* cubic ZrPtNi<sub>4</sub> (F-43m), at p = 2.5 GPa: DFT (LDA) density of states within about 0.2 eV of the Fermi level 1.045 states/eV per atom
* tetragonal SrAl<sub>2</sub>S<sub>4</sub> (I422): DFT-r2SCAN hole mass (harmonic mean over directions) 1.383 m_e
* trigonal TaV<sub>3</sub>Ga<sub>2</sub>C<sub>2</sub> (P3m1): OFR2 density of states within about 0.2 eV of the Fermi level 0.563 states/eV per atom
* rhombohedral Zr<sub>2</sub>AuAl<sub>3</sub> (R-3m): r2SCAN+SOC energy of formation -0.7 eV/atom
* TiPtSi (F-43m), at 6 GPa: PBEsol on HSE06 bands + spin-orbit coupling electron mobility at 300 K (mean over directions) 281.9 cm²/(V s), hole mobility at 300 K (mean over directions) 68.01 cm²/(V s)
* Ga4PAs2Sb (Pmm2): DFT-PBEsol shear modulus (Hill average) 41.63 GPa, Young's modulus (Hill average) 103.5 GPa, Poisson's ratio (Hill average) 0.243, Vickers hardness (empirical estimate) 6.286 GPa, longitudinal speed of sound in a polycrystal 4.870 km/s
* Al3B3As4Sb2 (P3m1), +0.75% biaxial strain in the (0001) plane: SevenNet-l3i5+D3(BJ) (machine-learned potential) volume 19 Å³/atom
* trigonal ordered ZnSe<sub>0.5</sub>Te<sub>0.5</sub> (P3m1): DFT-r2SCAN hole mass (harmonic mean over directions) 0.312 m_e
* rhombohedral CaPb<sub>2</sub>Br<sub>6</sub> (R-3m): optB88-vdW (remark: without LO-TO splitting) top optical phonon 212 cm-1
* tetragonal NbRh<sub>2</sub>Al (P4/mmm): DFT-PBEsol energy of formation -0.8 eV/atom
* orthorhombic ordered W<sub>0.5</sub>Mo<sub>0.5</sub>Ru (Pmmm), lattice fixed to that of WMoPt<sub>2</sub>: HSEsol density of states within about 0.2 eV of the Fermi level 0.806 states/eV per atom, mean Fermi velocity 6.634 10⁵ m/s
* tetragonal ordered SrCdSi<sub>0.25</sub>Ge<sub>0.75</sub> (I4mm), lattice fixed to that of Ca<sub>4</sub>Cd<sub>4</sub>SiGe<sub>3</sub>: DFT-HSE06 density of states within about 0.4 eV of the Fermi level 0.171 states/eV per atom
* BiSeBr (P63mc), +0.75% biaxial strain in the (0001) plane: PET-MAD-S 1.6+D3(BJ) (machine-learned potential) lowest optical phonon at the zone centre (negative if imaginary) 19.92 cm⁻¹
* tetragonal NbPd (P4/nmm): DFT (LDA) energy of formation -0.3 eV/atom
* hexagonal NaGeP (P6<sub>3</sub>mc): DFT-r2SCAN volume 21 Å³/atom
* cubic Sc<sub>2</sub>IrGa (Fm-3m): DFT (LDA) volume 17 Å³/atom
* monoclinic ordered In<sub>0.4</sub>Al<sub>0.6</sub>As<sub>0.8</sub>Sb<sub>0.2</sub> (Cm): evGW0@r2SCAN computed smallest direct gap 1.692 eV
* monoclinic Ba<sub>2</sub>LaNbO<sub>6</sub> (C2/m): DFT-PBEsol static permittivity 50; vs measured: static permittivity 45 (Hakki-Coleman resonator)
* monoclinic Sn<sub>2</sub>Si<sub>3</sub>C<sub>3</sub> (Pm), (100) plane strained biaxially by +0.5%: DFT-HSE06 volume 15 Å³/atom
* cubic MnIrCoGe (F-43m), at p = 12 GPa: HISS volume 13 Å³/atom
* orthorhombic ordered ReSTe<sub>0.5</sub>Se<sub>0.5</sub> (Imm2): rev-vdW-DF2 density of states within about 0.4 eV of the Fermi level 0.157 states/eV per atom, highest zone-centre vibration of the computed cell 449.3 cm⁻¹, energy of mixing from ReSTe and ReSSe in the F-43m structure 7.67 meV/atom
* ZnCdH2O2F2 (Pm): DFT-PBEsol (remark: without LO-TO splitting) top optical phonon 3258 cm-1
* Y2AsTe (R-3m): DFT-PBEsol lowest optical phonon at the zone centre (negative if imaginary) 124.0 cm⁻¹
* Cu3NCl2I (Pm): DFT-HSE06 largest spin moment on one atom 0.548 μB